DFT results

With PBE+D3(BJ), we obtain for CuGaO$_2$ in P3m1 (+1% biaxial strain in the (0001) plane) a cell length a of 3.244 Å, a unit-cell edge length c of 15.38 Å, a density ρ of 5.873 g/cm3, a ⟨d$_{NN}$⟩ of 1.932 Å, a shortest bond length from Cu to its first coordination sphere of 1.875 Å and a longest Cu bond length in the first coordination shell of 2.166 Å. Measurements on unstrained CuGaO2 (R-3m) find a density of 6.034 g/cm³ (X-ray). With rVV10, we obtain for α-SnSe in Pnma a cell length a of 11.86 Å, a lattice parameter b of 4.249 Å, a unit-cell edge length c of 4.568 Å, a density ρ of 5.705 g/cm3 and a ⟨d$_{NN}$⟩ of 2.817 Å. Measurements on it find a = 11.516, b = 4.151, c = 4.446 Å (295 K, powder XRD, on the paper's own axes) and a density of 6.179 g/cm³. Calculations on SnGe3Se3Te in Pm with rVV10 yield a cell length a of 4.557 Å, a lattice parameter b of 4.109 Å, a unit-cell edge length c of 11.65 Å, a density ρ of 5.337 g/cm3, a ⟨d$_{NN}$⟩ of 2.661 Å and a β (conventional cell) of 91.08 °. With PBE, we obtain for a sheet of In4Te2SeS (+0.75% uniaxial strain along a shortest lattice vector) a cell length a of 4.214 Å, a lattice parameter b of 7.222 Å, a ⟨d$_{NN}$⟩ of 2.728 Å, a vertical distance between the top and bottom atoms of 5.502 Å, a shortest bond length from Se to its first coordination sphere of 2.718 Å and a longest Se bond length in the first coordination shell of 2.723 Å. With r2SCAN, we obtain for KBiZr$_2$O$_6$ in Fm$\bar{3}$m (remark: doubtful) a cell length a of 8.270 Å. Calculations on MgZnO$_2$ in P3m1 (at 16 GPa) with PBEsol yield a cell length a of 3.372 Å, a unit-cell edge length c of 4.150 Å, a density ρ of 4.944 g/cm3, a ⟨d$_{NN}$⟩ of 1.947 Å, a shortest bond length from Zn to its first coordination sphere of 1.947 Å and a longest Zn bond length in the first coordination shell of 2.075 Å. With PBE+U, we obtain for Li3Ga3VO8 in C2/m a cell length a of 10.18 Å, a lattice parameter b of 5.953 Å, a unit-cell edge length c of 6.029 Å and a β (conventional cell) of 125.3 °. Calculations on Mg2GeSiO6 in R3 with PBEsol yield a cell length a of 4.860 Å, a unit-cell edge length c of 13.64 Å, a density ρ of 4.381 g/cm3 and a ⟨d$_{NN}$⟩ of 1.853 Å. Calculations on TiHf$_2$C$_2$N in P3m1 with PBEsol yield a cell length a of 3.172 Å, a unit-cell edge length c of 7.741 Å, a density ρ of 10.90 g/cm3 and a ⟨d$_{NN}$⟩ of 2.218 Å. With PBEsol, we obtain for wurtzite InN in P6$_3$mc (+0.8% uniaxial strain along [0001]) a cell length a of 3.524 Å, a unit-cell edge length c of 5.752 Å, a density ρ of 6.915 g/cm3, a ⟨d$_{NN}$⟩ of 2.155 Å, a shortest bond length from In to its first coordination sphere of 2.155 Å and a longest In bond length in the first coordination shell of 2.166 Å. In experiments on unstrained InN (wurtzite, P63mc), a = 3.538, c = 5.704 Å (295 K, synchrotron powder XRD) and the density is 6.88 g/cm³ (300 K). With PBE, we obtain for Ti2YScO6 in P3m1 (at 4.5 GPa) a cell length a of 3.403 Å, a unit-cell edge length c of 11.04 Å, a density ρ of 4.883 g/cm3, a ⟨d$_{NN}$⟩ of 2.100 Å, a shortest bond length from Ti to its first coordination sphere of 1.998 Å and a longest Ti bond length in the first coordination shell of 2.062 Å. With PBEsol, we obtain for Fe$_2$Co$_3$Ni$_3$ in P$\bar{4}$m2 a cell length a of 3.506 Å, a unit-cell edge length c of 6.877 Å, a density ρ of 9.124 g/cm3 and a ⟨d$_{NN}$⟩ of 2.448 Å. With PBEsol, we obtain for MoFeIr$_2$B$_2$ in Pmn2$_1$ a cell length a of 3.335 Å, a lattice parameter b of 6.090 Å, a unit-cell edge length c of 6.658 Å, a density ρ of 13.70 g/cm3, a ⟨d$_{NN}$⟩ of 2.235 Å and a shortest bond length from Ir to its first coordination sphere of 2.129 Å. Calculations on PbCaHf$_2$O$_6$ in P4/mmm with PBEsol yield a cell length a of 5.773 Å, a unit-cell edge length c of 4.081 Å, a density ρ of 8.547 g/cm3 and a ⟨d$_{NN}$⟩ of 2.207 Å. With PBE, we obtain for HfTaTi$_2$Si$_4$ in Pmm2 (at 3 GPa) a cell length a of 3.647 Å, a lattice parameter b of 7.522 Å, a unit-cell edge length c of 4.500 Å, a density ρ of 7.633 g/cm3, a ⟨d$_{NN}$⟩ of 2.594 Å and a shortest bond length from Ti to its first coordination sphere of 2.560 Å. Calculations on YLuO$_3$ in P6$_3$/mmc with PBEsol yield a cell length a of 3.637 Å, a unit-cell edge length c of 12.61 Å, a density ρ of 7.170 g/cm3, a ⟨d$_{NN}$⟩ of 2.173 Å, a shortest bond length from Lu to its first coordination sphere of 2.100 Å and a longest Lu bond length in the first coordination shell of 2.176 Å.